indium trifluoride (Pm-3m, #221) by DFT-PBEsol -> mean atomic volume 17.8 A^3/atom [experiment: InF3 (R-3c): volume 15.19 Å³/atom (diffraction)]
elemental sulfur (P3_121, #152), +0.75% (0001) biaxial strain by PBE+D3 -> mean atomic volume 27.4 A^3/atom [experiment: unstrained S (Fddd): volume 25.78 Å³/atom (diffraction)]
ordered MoS1.5Se0.5 (C2/m, #12), +1.6% (100) biaxial strain by PBE+D3(BJ) -> hole effective mass (harmonic mean over directions) 0.710 m₀, E_strained − E_unstrained 6.967 meV atom⁻¹, average in-plane stress (tensile positive) 3.993 GPa
ordered In0.75Ga0.25N (Pm, #6), [010]–[100] shear strain: +2.4% by DFT-PBEsol -> E_strained − E_unstrained 1.386 meV atom⁻¹, τ_shear 1.285 GPa
strontium hafnium oxide (R3m, #160) by LAK (remark: doubtful) -> hole effective mass (harmonic mean over directions) 1.280 m₀
Zn3SeTe2 (I-4m2) by DFT-PBE -> lowest optical-branch frequency at the BZ center (negative for an imaginary mode) 41.52 cm^-1
TaNbN2 (P-3m1), -1.2% biaxial strain in the (0001) plane by DFT-PBE -> mean atomic volume 10.5 A^3/atom
HfVO4 (P4/mmm, #123), at 12 GPa by DFT-PBEsol -> mean density of states in a window of roughly ±0.2 eV centred on EF 0.326 states/eV per atom, spin polarization around the Fermi energy 100 %, maximum spin magnetic moment on a single atom 1.062 Bohr magnetons